DFT results

At the SCAN level, W2CSi (Pmm2, No. 25) shows a formation energy of 0.2 eV per atom.
At the SevenNet-l3i5 (machine-learned potential) level, BP (boron phosphide) (P-6m2, No. 187) shows a formation energy of 1.0 eV per atom. Experimentally, BP (F-43m) has a formation enthalpy of -115.5 kJ/mol (298 K, fluorine combustion calorimetry).
At the MACE-MPA-0 (machine-learned potential) level, Ir3Si (Pm-3m, No. 221) shows a shear modulus (Hill average) of 125.9 GPa, a Young's modulus (Hill average) of 336.3 GPa, an elastic constant C11 of 473.5 GPa, an elastic constant C12 of 275.3 GPa, an elastic constant C44 of 147.7 GPa and a Poisson's ratio (Hill average) of 0.336.
At the DFT (r2SCAN) level, fluorite-type vanadium dihydride shows a resistivity at 300 K of 14 μΩ cm.
At the DFT-PBE level, Na8SO3 (Pm-3m, No. 221) shows a shear modulus (Hill average) of 22.38 GPa, a Young's modulus (Hill average) of 56.27 GPa, a highest zone-centre vibration of the computed cell of 319.5 cm⁻¹, an energy of mixing from Na2O and Na2S in the Fm-3m structure of 58.39 meV/atom, a Poisson's ratio (Hill average) of 0.257 and a longitudinal speed of sound in a polycrystal of 5.612 km/s.
At the DFT-PBE level, zinc-blende SiGe (F-43m) (+1% biaxial strain in the (001) plane, other dimensions held) shows a hole mass (harmonic mean over directions) of 0.138 m_e.
According to DFT (r2SCAN), CaCN2 (calcium cyanamide) (R-3m, No. 166) (at 2 GPa) has a calculated band gap of 4.1 eV.
At the DFT-PBEsol level, YP (yttrium monophosphide) (Fm-3m, No. 225) shows a shear modulus (Hill average) of 62.63 GPa, a Young's modulus (Hill average) of 152.9 GPa, an elastic constant C11 of 220.3 GPa, an elastic constant C12 of 26.96 GPa, an elastic constant C44 of 46.51 GPa and a highest zone-centre vibration of the computed cell of 288.4 cm⁻¹.
At the revTPSS level, half-Heusler MgNiSb (F-43m) shows a density of states within about 0.2 eV of the Fermi level of 0.465 states/eV per atom and a mean Fermi velocity of 6.964 10⁵ m/s.
At the DFT-PBEsol level, ordered RbO3I0.5Br0.5 (R3m, No. 160) shows a hole mass (harmonic mean over directions) of 1.348 m_e, a shear modulus (Hill average) of 15.33 GPa, a Young's modulus (Hill average) of 37.50 GPa, an elastic constant C11 of 48.36 GPa, an elastic constant C12 of 14.15 GPa and an elastic constant C13 of 12.78 GPa.
According to DFT (r2SCAN), D022 titanium trialuminide (I4/mmm, No. 139) has a density of states within about 0.2 eV of the Fermi level of 0.409 states/eV per atom and a mean Fermi velocity of 4.963 10⁵ m/s.
According to DFT-PBEsol, CoTe (P63/mmc) (on the lattice of RhTe) has a mean distance to the nearest neighbour of 2.705 Å and a mean distance from the Co site to its 8 nearest neighbours of 2.728 Å.
According to DFT-PBEsol, AlTiInP3 (P3m1, No. 156) has a density of 3.500 g/cm³, a mean distance to the nearest neighbour of 2.410 Å, a lattice constant a of 3.967 Å, a lattice constant c of 9.839 Å and a mean distance from the Ti site to its 4 nearest neighbours of 2.425 Å.
According to DFT (LDA), HfTiCP (P3m1, No. 156) has a density of states within about 0.2 eV of the Fermi level of 0.597 states/eV per atom and a mean Fermi velocity of 2.897 10⁵ m/s.
At the DFT-PBEsol level, rocksalt zirconium mononitride (at 10 GPa) shows a volume of 11 Å³ per atom. When ZrN (Fm-3m) at ambient pressure is measured, the volume is 11.99 Å³/atom (diffraction).
At the PET-OMAD-S (machine-learned potential) level, Ni2LaSi2 (I4/mmm, No. 139) shows a volume of 16 Å³ per atom.
According to DFT-PBEsol, NbTa2N3 (P-62m, No. 189) has a resistivity times mean free path, ρλ (along c) of 32.79 10⁻¹⁶ Ω m².
According to DFT-PBEsol, fluorite-type cobalt disilicide (Fm-3m, No. 225) (+1% uniaxial strain along [110]) has a density of states within about 0.2 eV of the Fermi level of 0.342 states/eV per atom, a mean Fermi velocity of 7.466 10⁵ m/s, a Drude plasma energy (mean over directions) of 6.441 eV, a resistivity times mean free path, ρλ (mean over directions) of 9.232 10⁻¹⁶ Ω m², an energy relative to the unstrained cell of 0.891 meV/atom and a uniaxial stress, positive in tension of 2.282 GPa. Experiment gives unstrained CoSi2 (Fm-3m) a plasma energy of 5.8 eV (optical).
According to HSE06@PBE, rutile zinc difluoride (P42/mnm, No. 136) has a calculated band gap of 6.1 eV. Experimentally, ZnF2 (P42/mnm) has a band gap of 7.0 eV.
At the DFT-PBEsol level, TiTaCu2 (P4/mmm) shows a lowest optical phonon at the zone centre (negative if imaginary) of 117.2 cm⁻¹.
According to PET-OMAD-S (machine-learned potential), monoclinic hafnia (P21/c, No. 14) has a volume of 11 Å³ per atom. Measurements on it find a volume of 11.53 Å³/atom (diffraction).
According to DFT (r2SCAN), hexagonal Y2O2S (P-3m1) has a volume of 16 Å³ per atom.
According to PET-MAD-S 1.6 (machine-learned potential), Al4P3Sb (R3m) has a formation energy of -0.6 eV per atom.
According to DFT-PBE, VF2 (vanadium(II) fluoride) (Fm-3m, No. 225) has a volume of 12 Å³ per atom. Experimentally, VF2 (P42/mnm) has a volume of 12.44 Å³/atom (diffraction).